Computed values

According to r2SCAN, of the electrons alone, at long wavelengths, Br4CsNbS in C2 has a refr. index of 1.923 and a Δn of 0.024. At the DFT-r2SCAN level, hexagonal gadolinium trihydroxide shows a rigidity modulus of 31 GPa and a Young's modulus E of 83 GPa. According to DFT-r2SCAN, Ca3Zn in Cmcm has a magnetization M of 0.04 μB per atom. At the Boltzmann equation in r2SCAN+rVV10 level, strontium metaborate in Pbcn shows a fractional contribution of intermode tunnelling to κph at room temperature from the phonon Boltzmann equation in r2SCAN of 7.00 %, a ratio of κL in the most conductive direction to that in the least conductive at room temperature (Boltzmann transport, r²SCAN) of 4.65, a lowest directional κL at room temperature (r2SCAN, phonon BTE) of 2.09 W m⁻¹ K⁻¹, a mean relative phonon linewidth at room temperature (BTE, r2SCAN) of 4.30 % and an average κ_lat (r2SCAN+vdW, 300 K) of 5 W m⁻¹ K⁻¹. At the G0W0 from r2SCAN level, CuMg4Pd in I422 shows an inelastic lifetime τ of 2 eV electrons in the G0W0 approximation of 8.2 fs, an inelastic mean free path of electrons at 2 eV from one-shot GW of 7.2 nm, an inelastic mean free path of electrons at 5 eV from one-shot GW of 1.9 nm, a quasihole lifetime at 2 eV from one-shot GW of 10.2 fs and an inelastic mean free path (IMFP) of 2 eV holes from G₀W₀ of 4.8 nm. According to Boltzmann equation in r2SCAN, ScSe3Y in Cmcm has a fractional contribution of intermode tunnelling to κph at room temperature from the phonon Boltzmann equation in r2SCAN of 10.11 %, a ratio of κL in the most conductive direction to that in the least conductive at room temperature (Boltzmann transport, r²SCAN) of 1.88, a lowest directional κL at room temperature (r2SCAN, phonon BTE) of 1.59 W m⁻¹ K⁻¹, a mean fractional phonon linewidth ⟨Γ/ω⟩ at room temperature from r²SCAN of 2.5 % and an average lattice thermal conductivity at room temperature from the Boltzmann transport equation with r2SCAN of 2.07 W m⁻¹ K⁻¹. In the lab, SrGeO3 (C2/c) shows a volume of 15.91 Å³/atom (293 K, diffraction). At the DFT-HSE06 level, strontium metagermanate in Pm-3m shows a mean atomic volume of 10.9 Å^3/atom. At the DFT-r2SCAN level, NaRb3Te2(141) in Ibam (remark: perhaps lowered by a distortion) shows a surface energy per unit area of 0.23 J/m2. At the HSE06, on the structure from r2SCAN, of the electrons alone, at long wavelengths level, As2O8SrTi in C2/m shows an optical birefringence from the HSE06 hybrid functional of 0.068 and a HSE06 refractive index of 1.824. At the DFT-r2SCAN level, MgB4 in Pnma shows a lattice thermal conductivity along the a axis at room temperature from the Boltzmann transport equation with r2SCAN of 10.03 W m⁻¹ K⁻¹, a κ_lat,b (300 K, BTE, r2SCAN) of 16.83 W m⁻¹ K⁻¹, a phonon thermal conductivity along the c axis at room temperature from r2SCAN Boltzmann transport calculations of 12.07 W m⁻¹ K⁻¹, a phonon MFP at 50% of cumulative κL at room temperature from the Boltzmann transport equation with r2SCAN of 22.7 nm, a Tr(κL)/3 of the isotopically pure material at room temperature (BTE, r2SCAN functional) of 14.09 W m⁻¹ K⁻¹ and a proportion of the scattering of heat-conducting phonons due to four-phonon processes at room temperature with the r²SCAN meta-GGA of 10.16 %. At the DFT-HSE06 level, CuRbSe4Sm2 in Cmcm (remark: 4f moments left out) shows a magnetization M of 0.00 μB per atom. According to r2SCAN+U, CuMg30MnO32 in P4/mmm has a D_calc of 3.77 g/cm³ and a formation energy with respect to competing phases of 21 meV atom⁻¹. According to DFT-r2SCAN, Gd2Ni2O5 in C2/c has a magnetization M of 0.00 μB per atom. According to DFT-r2SCAN, C3Ti2W2 in C2/m has a D_calc of 10.54 g/cm³, a formation energy with respect to competing phases of 57 meV atom⁻¹, a cohesive energy per atom of 7.46 eV atom⁻¹ and a density of states at the Fermi level of 0.32 per eV per atom. At the DD-RSH-CAM with spin-orbit coupling level, Cs2Se3Zr in Cmcm shows a computed VBM–CBM gap of 3.01 eV. According to r2SCAN+rVV10, thallium bismuth diselenide(10-14) in R-3m has a surface energy per unit area of 0.38 J/m2.